Computed values

Q: What does HSE06@PBE give for Au8O3S [P-42m] (biaxially strained by -1.6% in the (001) plane)?
A: The calculated smallest direct gap is 1.375 eV.

Task: estimate the GGA-PBEsol result for YNbO4 [P2/c] (biaxially strained by +2% in the (010) plane).
Answer: calculated smallest direct gap 3.699 eV
In the lab, unstrained YNbO4 (C2/c) shows a band gap of 4.1 eV.

Q: What does r²SCAN give for Ga2AlSbAs2 [P3m1] (remark: doubtful: the gap is so narrow that the bands may be crossed or inverted)?
A: The calculated smallest direct gap is 0.085 eV.

Q: What does PBE0 give for AgCu3O2 [R-3m]?
A: The calculated smallest direct gap is 2.721 eV.

Task: estimate the GGA-PBEsol result for a sheet of Sb4Se3Te3 (+2.25% uniaxial strain along a shortest lattice vector, other dimensions held).
Answer: calculated smallest direct gap 0.810 eV

Q: What does GW (G0W0 from PBE) give for cubic perovskite PbSnO3 [Pm-3m] (under an applied pressure of 2 GPa)?
A: The calculated smallest direct gap is 4.090 eV.
Measurements on PbSnO3 (Fd-3m) at ambient pressure find a band gap of 2.8 eV (powder, UV-vis diffuse reflectance).

Q: What does WC give for Mg3ZnO4 [Cmmm]?
A: The calculated smallest direct gap is 3.382 eV.

Q: What does HSE give for TiO2 [Pca21] (under an applied pressure of 6 GPa)?
A: The calculated smallest direct gap is 4.331 eV.
When TiO2 (anatase, I41/amd) at ambient pressure is measured, the smallest direct gap is 3.5 eV.

Q: What does GW (G0W0 from PBE) give for ZrCl4 [P2/c] (under an applied pressure of 6 GPa)?
A: The calculated smallest direct gap is 5.025 eV.

Q: What does LDA give for wurtzite ZnSe [P63mc]?
A: The calculated smallest direct gap is 1.286 eV.
Experimentally, it has a band gap of 2.8 eV (wurtzite, 0 K, direct).

Q: What does PBE+D3 give for a 2D sheet of SnSSe (in-plane strain: +3%, biaxial)?
A: The calculated smallest direct gap is 1.385 eV.

Task: estimate the HSE06@PBE result for NaBaBi [P-62m] (biaxially strained by +2.25% in the (0001) plane).
Answer: calculated smallest direct gap 0.738 eV